WC predicts that Ag1 Ge1 In1 S4 (No. 82) has an atomic volume of 23.8 Å3/atom.
SevenNet-l3i5+D3(BJ) (machine-learned potential) predicts that C$_9$H$_4$BrN$_3$S$_2$ (P2$_1$/c, monoclinic) (remark: doubtful: it relaxed to a cell whose proportions differ from the given one's by over 8%) has an atomic volume of 12.5 Å3/atom. When it is measured, the volume is 13.59 Å³/atom (293 K, diffraction).
r²SCAN gives SrAgAs (P63/mmc) an atomic volume of 24.9 Å3/atom. As measured, it has a volume of 24.55 Å³/atom (diffraction).
GGA-PBEsol gives Zr$_6$O$_2$N (P$\bar{3}$1m, trigonal) an atomic volume of 15.8 Å3/atom.
rVV10 gives C$_8$O$_4$Se$_2$ (Pnnm, orthorhombic) an atomic volume of 14.7 Å3/atom. In the lab, it shows a volume of 15.39 Å³/atom (diffraction).
PET-MAD-S 1.6 (machine-learned potential) predicts that the strontium gallium silicide Sr$_4$GaSi$_3$ (Pmm2, orthorhombic) (+1% uniaxial deformation along [001]) has an atomic volume of 28.7 Å3/atom.
r²SCAN predicts that the iridium germanide IrGe (P2$_1$3, cubic) has an atomic volume of 14.6 Å3/atom. As measured, IrGe (Pnma) has a volume of 15.37 Å³/atom (diffraction).
PET-OMat-S (machine-learned potential) gives Pt$_3$Sn intermetallic (Fm$\bar{3}$m, cubic) an atomic volume of 16.9 Å3/atom. As measured, Pt3Sn (Pm-3m) has a volume of 16.00 Å³/atom (diffraction).
HSE06+D3 predicts that Cl (I$\bar{4}$3m, cubic) (remark: doubtful: two programs disagree under rev-vdW-DF2) has an atomic volume of 54.6 Å3/atom. Experiment gives Cl (Cmce) a volume of 28.86 Å³/atom (113 K, diffraction).
GGA-PBEsol predicts that the beryllium zinc telluride Be$_4$ZnTe$_5$ (R$\bar{3}$m, rhombohedral) has an atomic volume of 19.5 Å3/atom.
GGA-PBEsol gives the strontium copper cadmium antimonide SrCu$_2$CdSb$_2$ (P$\bar{3}$m1, trigonal) an atomic volume of 22.0 Å3/atom.
LDA predicts that Mo$_4$SSe$_3$Te$_4$ (Cm, monoclinic) has an atomic volume of 22.0 Å3/atom.
r2SCAN+D3(BJ) predicts that Ag$_2$N$_2$C$_2$SO (Pm, monoclinic) has an atomic volume of 16.3 Å3/atom.
HSE06 gives TiMnCoSn intermetallic (F$\bar{4}$3m, cubic) an atomic volume of 13.5 Å3/atom.
PBEsol+D3 predicts that the cesium sodium phosphide CsNa$_2$P (Fm$\bar{3}$m, cubic) has an atomic volume of 26.1 Å3/atom.
rVV10 gives MnPd intermetallic (P4/mmm, tetragonal) (at a pressure of 3 GPa) (remark: not the ground state) an atomic volume of 15.0 Å3/atom. In the lab, MnPd (P4/mmm) at ambient pressure shows a volume of 14.84 Å³/atom (diffraction).
PET-MAD-S 1.6 (machine-learned potential) gives NbSi$_2$O$_6$ (P$\bar{3}$1m, trigonal) (+1.5% uniaxial deformation along [0001]) an atomic volume of 9.1 Å3/atom.
LDA gives InGaAsSb (P4/mmm) (at 1.5 GPa) an atomic volume of 22.0 Å3/atom.
r²SCAN predicts that Cr3Si-type Nb$_3$Pt (biaxially strained by -3% in the (110) plane) has an atomic volume of 16.8 Å3/atom. As measured, unstrained Nb3Pt (Pm-3n) has a volume of 17.13 Å³/atom (diffraction).
HSE06 gives B4BiAsSb2 (Amm2) (+1.6% biaxial strain in the (001) plane) an atomic volume of 17.7 Å3/atom.
HSE06 gives B1 YN an atomic volume of 14.5 Å3/atom. In the lab, it shows a volume of 14.65 Å³/atom (diffraction).
r²SCAN gives AgCuIn intermetallic (P$\bar{6}$m2, hexagonal) an atomic volume of 17.1 Å3/atom.
GGA-PBEsol predicts that Co$_3$Sn$_4$ intermetallic (C2/m, monoclinic) (nonmagnetic calculation) has an atomic volume of 17.2 Å3/atom.
SevenNet-0+D3(BJ) (machine-learned potential) predicts that CS14 (R-3m) (at 2 GPa) has an atomic volume of 22.4 Å3/atom. In experiments on CS14 (R-3m) at ambient pressure, the volume is 25.30 Å³/atom (diffraction).